At the GFN1-xTB (tight binding) level, W2MoVS8 in Pmm2 shows a volume of 16.7 Å³ per atom.
At the PBEsol level, Bi2FeAlO6 in R3 (-2% biaxial strain parallel to (0001)) (remark: not the ground state) shows a volume of 11.5 Å³ per atom.
As measured, AlF3 (R-3c) has a volume of 10.92 Å³/atom (diffraction). At the LDA level, ReO3-type AlF3 shows a volume of 11.4 Å³ per atom.
At the SevenNet-0 (machine-learned potential) level, Ir2PtNiSi4 in Pm (+4.5% uniaxial strain along [001]) shows a volume of 14.3 Å³ per atom.
According to rVV10, HfZrN2F2 in P-4m2 has a volume of 11.8 Å³ per atom.
Experimentally, ZnSiO3 (C2/c) has a volume of 11.05 Å³/atom (diffraction). According to PBEsol, ZnSiO3 in Ibam (started as Ibam) has a volume of 14.0 Å³ per atom.
According to PBEsol, Mg3Hg3S5Se in P3m1 has a volume of 19.5 Å³ per atom.
At the vdW-DF level, Y2FeCo3B4 in C222 shows a volume of 12.4 Å³ per atom.
At the LDA level, InGa3N3As in P3m1 (+2.4% strain applied along the [0001] axis) shows a volume of 14.7 Å³ per atom.
When NbNO (P21/c) at ambient pressure is measured, the volume is 10.65 Å³/atom (diffraction). According to PET-OMAD-S (machine-learned potential), NbNO in I41md (at 16 GPa) has a volume of 12.0 Å³ per atom.
In experiments on unstrained NiSi (Pnma), the volume is 12.15 Å³/atom (diffraction). According to PBE, B20 NiSi in P2_13 (+1% strain applied along the [001] axis) has a volume of 11.5 Å³ per atom.
At the vdW-DF-C09 level, Ge2ZrTiO6 in Pmm2 shows a volume of 13.0 Å³ per atom.
At the PBE level, IrPtGeSi in Pm (-1.5% biaxial strain parallel to (001)) shows a volume of 15.4 Å³ per atom.
According to SevenNet-0 (machine-learned potential), NaHgAs in P4/nmm (remark: doubtful: it relaxed to a cell whose proportions differ from the given one's by over 8%) has a volume of 26.0 Å³ per atom.
At the PET-OMat-S (machine-learned potential) level, InGaCuO4 in R3m shows a volume of 12.0 Å³ per atom.
According to PBEsol+D3, Ga3AlAs4 in P-4m2 has a volume of 22.8 Å³ per atom.